DFT results

Pb3Bi(PO4)3 [Cc, #9] was studied in revPBE, where its ΔEf equals -1.77 eV per atom.
monoclinic Fe4Al13 was studied in LAK, where its ΔEf equals -0.10 eV per atom.
tetragonal EuVO4 [I4_1/amd, #141] was studied in optB88-vdW, where its spin moment at the Eu site equals 6.02 μB.
TlInP2Se6 [P-1, #2] was studied in B3LYP (remark: it relaxed far from the starting structure), where its mean atomic volume equals 35.6 Å³/atom. Experiment gives it a volume of 26.06 Å³/atom (175 K, diffraction).
Within PBE+D3, half-Heusler MnPtSn [F-43m, #216] is found to have a mean atomic volume of 19.4 Å³/atom. When it is measured, the volume is 20.47 Å³/atom (diffraction).
Within HSE06+D3, LiCa3OsO6 [R-3c] (remark: in its own antiferromagnetic order) is found to have a magnetic moment of 0.00 μ_B/atom.
Within PBE0, α-Li2IrO3 [C2/m] is found to have a c33 of 187 GPa, a c44 of 45.4 GPa and a c66 of 60.4 GPa.
KV2O4(IO3)3 [Ima2, #46] was studied in optB86b-vdW, where its ΔEf equals -1.32 eV per atom.